* Mn2CoGa (F-43m), +2.4% biaxial strain in the (111) plane, other dimensions held: PBEsol (remark: doubtful) total magnetic moment per atom 0.50 μ_B/atom; vs experimental value: Mn2CoGa (F-43m): net moment 0.512 μB/atom (at 2 K, by magnetometry, on a single crystal)
* rhombohedral Fe1 Li1 O3 (R-3): HSE06 total magnetic moment per atom 0.00 μ_B/atom
* CeCuOTe (P4/nmm): PBEsol+SOC total magnetic moment per atom 0.24 μ_B/atom
* tetragonal Cr1 Rh4 (I4/m), -0.5% strain applied along the [100] axis: AM05+SOC total magnetic moment per atom 0.31 μ_B/atom
* Sr2MnO3 (Immm): PBEsol+SOC total magnetic moment per atom 0.57 μ_B/atom
* CoNiTe2O2 (P4mm), -2.4% biaxial strain in the (001) plane: TASK total magnetic moment per atom 0.53 μ_B/atom
* chalcopyrite AgFeSe2 (I-42d): r2SCAN+rVV10 total magnetic moment per atom 0.00 μ_B/atom
* trigonal Cr1 F6 Ge1 In1 (P3), in the InSnCrF6 lattice: LDA total magnetic moment per atom 0.33 μ_B/atom
* monoclinic Au1 Co1 K2 O4 (Pm): HLE17 total magnetic moment per atom 0.00 μ_B/atom
* tetragonal Co2 In3 Ni1 (P4/mmm): PBEsol+SOC total magnetic moment per atom 0.20 μ_B/atom
* monoclinic S3 Se1 V1 Zr1 (Cm): HSE06+D3(BJ) total magnetic moment per atom 0.17 μ_B/atom
* tetragonal Ag2 Au1 Ti1 (I4/mmm): PBEsol+SOC total magnetic moment per atom 0.10 μ_B/atom
* CoAu2CuSn2 (Immm), +1.5% uniaxial strain along [100], other dimensions held: HSE06 (remark: not the ground state) total magnetic moment per atom 0.32 μ_B/atom
* cubic Fe2 Li1 Si1 (Fm-3m): r2SCAN total magnetic moment per atom 1.37 μ_B/atom
* CoNi2Cu (P4/mmm), on the lattice of CoPt2Cu: HSE06 total magnetic moment per atom 0.99 μ_B/atom
* CdCoNiPb (F-43m), on the lattice of CdRhNiPb: r2SCAN total magnetic moment per atom 0.42 μ_B/atom
* orthorhombic Cu2 Eu2 In1 (Immm): PBEsol+SOC total magnetic moment per atom 2.76 μ_B/atom
* tetragonal Cu1 Fe1 N1 (P4/nmm): PBEsol total magnetic moment per atom 0.66 μ_B/atom
* tetragonal Co1 Ga2 Se4 (I-42m), (001) biaxial strain, ε = +0.75%: r2SCAN total magnetic moment per atom 0.00 μ_B/atom
* orthorhombic CuF2 (copper(II) fluoride) (Cmce): HSE03 total magnetic moment per atom 0.33 μ_B/atom
* monoclinic Al1 Fe1 O4 (P21/c): LDA (remark: not the ground state) total magnetic moment per atom 0.49 μ_B/atom
* V2CdCl6 (C2/m): LDA (remark: not the ground state) total magnetic moment per atom 0.67 μ_B/atom
* Ba3FeBi2O9 (P-3m1), at 6 GPa: HSE06 total magnetic moment per atom 0.31 μ_B/atom
* tetragonal Ni1 Pd2 Ta1 (P4/mmm): HSE06 total magnetic moment per atom 0.27 μ_B/atom
* orthorhombic MnB2 (manganese diboride) (Cmmm): HSE06 (remark: not the ground state; doubtful: it relaxed to a cell whose proportions differ from the given one's by over 8%) total magnetic moment per atom 1.33 μ_B/atom; vs experimental value: MnB2 (P6/mmm): saturation moment per atom 0.19 μB (per Mn atom, corrected for Mn3B4 impurity)
* BaAg2VS4 (I222): r2SCAN total magnetic moment per atom 0.13 μ_B/atom
* cubic Co1 Cu1 (Pm-3m): WC total magnetic moment per atom 0.74 μ_B/atom
* monoclinic Cl2 I1 N1 Ni3 (Pm): PBEsol+SOC total magnetic moment per atom 0.05 μ_B/atom
* NaFeO6I (P312): PBEsol+SOC total magnetic moment per atom 0.22 μ_B/atom
* tetragonal Fe1 Ga2 Te4 (P-42m): SCAN+rVV10 (remark: not the ground state) total magnetic moment per atom 0.57 μ_B/atom
* cubic Ag3 Cr1 S4 (P-43m): r2SCAN total magnetic moment per atom 0.15 μ_B/atom
* tetragonal Fe1 Ni4 (I4/m): optB88-vdW total magnetic moment per atom 1.01 μ_B/atom; vs experimental value: Ni0.8Fe0.2 (alloy, Fm-3m): saturation moment per atom 1 μB